| formula | space group | system | method | result | lab value |
|---|---|---|---|---|---|
| Bi2O2Te | I4/mmm | +0.5% uniaxial strain along [110] | HSE06 | theoretical lowest direct bandgap 1.677 eV | - |
| La2AgAs2O | C2/m, monoclinic | under uniaxial strain of -0.8% in the [001] direction | HSE06 | theoretical lowest direct bandgap 0.516 eV; total energy per atom referenced to zero strain 0.253 meV atom⁻¹; applied uniaxial stress (σ > 0 for tension) -0.384 GPa | - |
| ZrS2I2 | P-1 | +0.5% biaxial strain in the (001) plane | HSE06+D3 | theoretical lowest direct bandgap 2.221 eV; total energy per atom referenced to zero strain 0.256 meV atom⁻¹; mean in-plane normal stress in the tension-positive convention 0.311 GPa | - |
| LiAgAl2Sn2Se8 | Imm2 | - | HSE12s | theoretical lowest direct bandgap 0.892 eV; median of the energy distribution of optical transitions 5.350 eV | - |
| InGa3Al2N6 | C222, orthorhombic | -3% equibiaxial strain in (001), other strain components zero | HSE06 | theoretical lowest direct bandgap 3.401 eV | - |
| MgZn3O4 | Pmc21 | - | HSE06 | theoretical lowest direct bandgap 3.020 eV | Mg0.25Zn0.75O (alloy, wurtzite, P63mc): band gap 3.8 eV (film, 300 K, optical absorption) |
| C10H8N2S2 | P21/c, monoclinic | - | DD-r2SCANH | theoretical lowest direct bandgap 4.947 eV | - |
| Mg2HgO3 | C2/m, monoclinic | - | HSE06 | theoretical lowest direct bandgap 1.156 eV | - |
| Si2H2Cl4 | P21/c, monoclinic | under uniaxial strain of +1.5% in the [001] direction | MS-PBEl | theoretical lowest direct bandgap 5.200 eV | - |
| ordered Cu3VS2Te0.5Se1.5 | Cm, monoclinic | +1% equibiaxial strain in (001), other strain components zero | r2SCAN0 | theoretical lowest direct bandgap 2.643 eV | - |
| C9H7As3 | P-1, triclinic | - | HSE06+D3(BJ) | theoretical lowest direct bandgap 1.350 eV | - |
| ZnSeO4 | I41/a, tetragonal | under uniaxial strain of -0.75% in the [100] direction | HSE06+D3(BJ) | theoretical lowest direct bandgap 4.430 eV; median of the energy distribution of optical transitions 11.41 eV | - |
| RbBiS2 | R3m, rhombohedral | - | HSE06 | theoretical lowest direct bandgap 2.411 eV | - |
| Lu3AlO6 | Cmc21 | +1.2% biaxial strain in the (100) plane | HSE06 | theoretical lowest direct bandgap 5.829 eV; total energy per atom referenced to zero strain 3.494 meV atom⁻¹; mean in-plane normal stress in the tension-positive convention 3.898 GPa | - |
| AgCNS | C2/c | - | GW (G0W0@r2SCAN) | theoretical lowest direct bandgap 4.087 eV | - |
| CBrN | I4mm, tetragonal | pressurized to 2 GPa | DD-PBE0 | theoretical lowest direct bandgap 7.593 eV; median of the energy distribution of optical transitions 11.93 eV | - |
| Ca2Ga2O5 | Ima2, orthorhombic | +1% isotropic strain within the (001) plane | r²SCAN | theoretical lowest direct bandgap 2.712 eV | - |
| ordered AgBSTe0.5Se0.5 | C2, monoclinic | - | SCAN+rVV10 | theoretical lowest direct bandgap 1.732 eV | - |
| Y3Ga3In2N8 | P2/m, monoclinic | - | DD-RSH-CAM | theoretical lowest direct bandgap 2.342 eV | - |
| GeSi5 | R32 | - | GAM | theoretical lowest direct bandgap 1.155 eV | - |
| Lu3Cu3SeS5 | P31m | +4.5% shear strain between [1-100] and [11-20] | HSE06 | theoretical lowest direct bandgap 2.897 eV; hole effective mass (harmonic mean over directions) 0.549 m_e; total energy per atom referenced to zero strain 5.692 meV atom⁻¹; shear stress τ 1.984 GPa | - |
| MgCd3Zn2Se6 | P3m1 | - | HSE06 | theoretical lowest direct bandgap 1.828 eV; hole effective mass (harmonic mean over directions) 0.416 m_e | - |
| cubic KTaO3 | - | +1% isotropic strain within the (110) plane | DD-PBE0 | theoretical lowest direct bandgap 4.188 eV | unstrained KTaO3 (Pm-3m): smallest direct gap 4.35 eV (single crystal, spectroscopic ellipsometry) |
| Rb2CaSe2O8 | R-3m | on the lattice of Rb2PbSe2O8 | DSH | theoretical lowest direct bandgap 8.526 eV | - |